Simulation summary

formula	space group	measured	functional	result
BaFeF6	R-3m	-	r2SCAN+U	unscreened plasma energy of the conduction electrons 1.39 eV; lowest of the three principal unscreened plasma energies 1.21 eV; lowest plasmon frequency 1.06 eV; energy width of the transparent range above the plasmon 0.72 eV; opaque-surface solar absorptance α$_{sol}$ 86 %; VLT (10 nm film) 86 %
SrTe3	P4/mmm	-	r2SCAN+rVV10	mean atoms-in-molecules (AIM) basin volume for Sr 19.9 Å³; mean atoms-in-molecules (AIM) basin volume for Te 39.6 Å³
ScZrN	P3m1	-	DFT (r2SCAN)	relative change in magnetic moment per unit volumetric strain, (dM/M)/(dV/V) -1.21; incompressibility K 123 GPa
intermetallic ScPt$_2$Al	Fm$\bar{3}$m	-	DFT (r2SCAN)	partial DOS of Sc 3d states at E$_F$ per eV and Sc atom 0.42; partial DOS of Pt 5d states at E$_F$ per eV and Pt atom 0.31; partial DOS of Al 3p states at E$_F$ per eV and Al atom 0.32
intermetallic VCoRuAl	F$\bar{4}$3m	-	DFT (r2SCAN)	occupation n_3p per Al atom 2.4; aluminum 3p band centre (filled states only, Fermi level at zero) -3.84 eV
CaCu5-type LaNi5	P6/mmm	shear modulus 59.2 GPa (ultrasound), Young's modulus 162.8 GPa (0 K, resonant ultrasound), Poisson's ratio 0.31 (ultrasound), density 8.3 g/cm³ (298 K, as-cast), bulk modulus 126.8 GPa (single crystal)	DFT (r2SCAN)	G 62.2 GPa; Young's modulus E 164 GPa; Poisson's ratio σ 0.31; volumetric mass density 8.56 g/cm³; incompressibility K 146 GPa; universal anisotropic index 0.20
intermetallic CrMn$_2$Pt	P4/mmm	-	DFT (r2SCAN)	mean atoms-in-molecules (AIM) basin volume for Cr 12.0 Å³; mean atoms-in-molecules (AIM) basin volume for Mn 11.9 Å³; mean atoms-in-molecules (AIM) basin volume for Pt 21.8 Å³
La3Ir2Pd2Si4	Immm	-	DFT (r2SCAN)	imaginary part of the interband dielectric function at 3 eV 11; imaginary part of the interband dielectric function at 5 eV 8.3